DFT results

With r2SCAN+SOC, we obtain for a neutral Ca vacancy (4-fold site) in Ca5TaN4F2 (Amm2) (36-atom cell) (remark: doubtful: a missing or small moment may come from starting with too little spin, or none) a density of states within about 0.4 eV of the Fermi level of 0.081 states/eV per atom.

With vdW-DF-cx, we obtain for a Fe substitutional on Ni (Fe_Ni) (next to 6 Al, 2 Cu and 6 Ni) in Ni6CuAl5 (Immm, #71) (with 16.7% iron) (remark: doubtful) a net spin moment of the cell of 0.004 μB and a largest spin moment on one atom of 0.003 μB.

With DFT-PBEsol, we obtain for a Li substitutional on Ag (Li_Ag) (next to 10 Ag and 2 Pt) in PtAg8 (I4/mmm, #139) (1 in every 24 substituted) a density of states within about 0.4 eV of the Fermi level of 0.242 states/eV per atom.

With DFT-PBEsol, we obtain for the (110) face of SrSiAs2 (I-42d, #122) (t_film = 12.6 Å) an ionization energy of 4.09 eV.

Calculations on Sc5PdGa4 (P4/mmm, #123) with SG4 (remark: doubtful: it includes the strain energy of another functional's geometry) yield a formation energy of -0.70 eV per atom.

With hybrid DFT (HSE06), we obtain for the (110) face of Co3CuAl2 (P4mm, #99) (t_film = 5.9 Å) (remark: doubtful: it includes the strain energy of another functional's geometry) a surface energy of 1.21 J/m².

Calculations on Ca4LaSe5 (I4/mmm, #139) with DFT-PBEsol yield a lowest optical phonon at the zone centre (negative if imaginary) of 45.23 cm⁻¹.

Calculations on a neutral Au vacancy (V_Au) in Cs3Au2I (P4/mmm, #123) (24-atom supercell) with DFT (r2SCAN) yield a largest shift of a host atom of 0.092 Å.

With vdW-DF-cx, we obtain for neutral Al on the In site (Al_In) in In4GaAl3Sb8 (Fmm2, #42) (relative to the pure elements, supercell of 32 atoms) (remark: doubtful: it includes the strain energy of another functional's geometry) a formation energy of -0.21 eV.

Calculations on Ba2Zn2SiSn (P-6m2) with r2SCAN+SOC yield a theoretical band gap of 0.00 eV.

With MS0, we obtain for the (100) face of BeTl2SiTe4 (I-42m, #121) (t_film = 12.5 Å) an ionization energy of 5.50 eV.

With DFT-PBEsol, we obtain for CoNi4 (R-3m) a lattice constant a of 2.446 Å and a lattice constant c of 30.06 Å.

With BEEF-vdW, we obtain for NiIn6 (P4/mmm, #123) a density of states within about 0.4 eV of the Fermi level of 0.496 states/eV per atom.

With hybrid DFT (HSE06), we obtain for calcium magnesium silicide (P4/nmm, #129) a theoretical band gap of 0.48 eV. When CaMgSi (Pnma) is measured, the band gap is 0.26 eV (photoemission).

Calculations on a Ni substitutional on Au (Ni_Au) in SrAu4Sn (F-43m, #216) (1 in every 16 substituted) with r2SCAN+rVV10 yield a net spin moment of the cell of 1.085 μB and a largest spin moment on one atom of 0.740 μB.

Calculations on CuAu11Si2 (Cm) (close pair) with MACE-MPA-0 (machine-learned potential) yield an interaction energy of the pair (negative for attraction) of -0.069 eV.